- Fe6SiSn2 [P-62m]: SCAN magnetization M 1.48 μ_B/atom
- SnBr<sub>2</sub> [P6<sub>3</sub>/m, No. 176]: HSE06 theoretical E<sub>g</sub>^dir 3.359 eV; vs observed: SnBr2 (Pnma): band gap = 3.4 eV (powder, 300 K, diffuse reflectance)
- SnZn<sub>2</sub>O<sub>4</sub> [Cmmm, No. 65]: GW (G₀W₀@r²SCAN) theoretical E<sub>g</sub>^dir 2.502 eV
- Mg2Si [P4/nmm], (100) surface, 4.1 Å film: sX-LDA (remark: doubtful) theoretical E<sub>g</sub>^dir 0.215 eV; vs observed: bulk Mg2Si (Fm-3m): smallest direct gap = 2.17 eV
- FeB [Pnma, No. 62], (001) slab, film thickness 7.9 Å: r2SCAN (remark: doubtful) electron work function 4.64 eV; vs observed: FeB (Pnma): work function = 3.6 eV
- orthorhombic VBaS<sub>3</sub>: AM05 (remark: doubtful: it includes the strain energy of another functional's geometry) E<sub>f</sub> -1.48 eV/atom
- ZnScLa<sub>2</sub> [P4mm, No. 99], neutral zinc vacancy, 32-atom supercell: r2SCAN average outward displacement of the defect's nearest neighbors -0.068 Å, maximum change in position of a host atom 0.206 Å
- tetragonal InAgS<sub>2</sub>, tungsten at the indium position, 1/8 substitution: r2SCAN lattice parameter a 5.863 Å, lattice parameter c 11.34 Å, avg. dopant–NN distance (4 neighbors) 2.301 Å, change in cell volume per atom -0.921 %